Simulation summary

Within PBEsol, rutile-type ruthenium oxide is found to have a formation energy from the elements of -1.13 eV per atom. When it is measured, the formation enthalpy is -305.1 kJ/mol, or -1.054 eV/atom (298 K, Kubaschewski thermochemical tables).

AgCsO [I4/mmm] was studied in HSE06, where its calculated band-gap energy equals 2.76 eV.

C3HfTa2 [Immm] was studied in PBEsol, where its unit-cell edge length a equals 3.177 Å, its lattice parameter b equals 4.487 Å, its unit-cell edge length c equals 9.526 Å, its ρ_calc equals 14.10 g cm⁻³, its mean nearest-neighbor separation equals 2.236 Å and its shortest nearest-neighbor distance equals 2.234 Å.

ZrTiN [Pmn21] was studied in PET-OMat-S (machine-learned potential), where its bulk modulus B0 equals 178 GPa.

Within PBE, Cu_Zn (site 1 of 2) in ordered Mg0.25Zn0.75O [Amm2] (1-in-12 replacement) is found to have a unit-cell edge length a of 3.284 Å, a lattice parameter b of 6.566 Å, a unit-cell edge length c of 9.131 Å, a mean dopant–neighbour distance over the 4 closest atoms of 2.010 Å and a change in cell volume per atom of -0.181 %.

Al2GaIn9Se9Te3 [P31m] was studied in PET-MAD-S 1.6+D3(BJ) (machine-learned potential), where its VRH shear modulus G equals 16.09 GPa, its Young's modulus (Voigt–Reuss–Hill average) equals 40.50 GPa, its maximum phonon frequency at Γ (simulation cell) equals 349.7 cm-1 and its energy of mixing ΔE_mix (reference states: In3GaTeSe3 and In3AlTeSe3, both in space group P3m1) equals -1.880 meV atom⁻¹.

Within PBE+D3(BJ), CuSnO2 [P4mm] is found to have a unit-cell edge length a of 3.861 Å and a unit-cell edge length c of 4.036 Å.

Within PET-OMat-S (machine-learned potential), Sn_Si⁰ (site 4 of 4) in ordered Sn0.1Si0.4Ge0.5 [Cm] (pure-element reservoirs, 30-atom supercell) is found to have a defect formation enthalpy ΔHf of 0.18 eV.

The (0 1 0) surface plane of SeSn3Te2 [C2/m] (t_film = 13.1 Å) was studied in LDA, where its ionization potential equals 4.67 eV.

V_Zr⁰ in ordered Zr0.5Ti0.5Si [Pmc21] (32 atoms per supercell) was studied in PBEsol, where its average nearest-neighbor outward relaxation at the defect site equals -0.129 Å and its largest displacement of a host atom equals 0.171 Å.

diamond-cubic Ge [Fd-3m] was studied in revPBE, where its average volume per atom equals 24.4 Å^3/atom. In the lab, it shows a volume of 22.63 Å³/atom (diffraction).

Within PBEsol, FeSi-type RhSn (remark: doubtful) is found to have a near-Fermi-level density of states (DOS, window half-width ≈ 0.2 eV) of 0.226 states/eV per atom.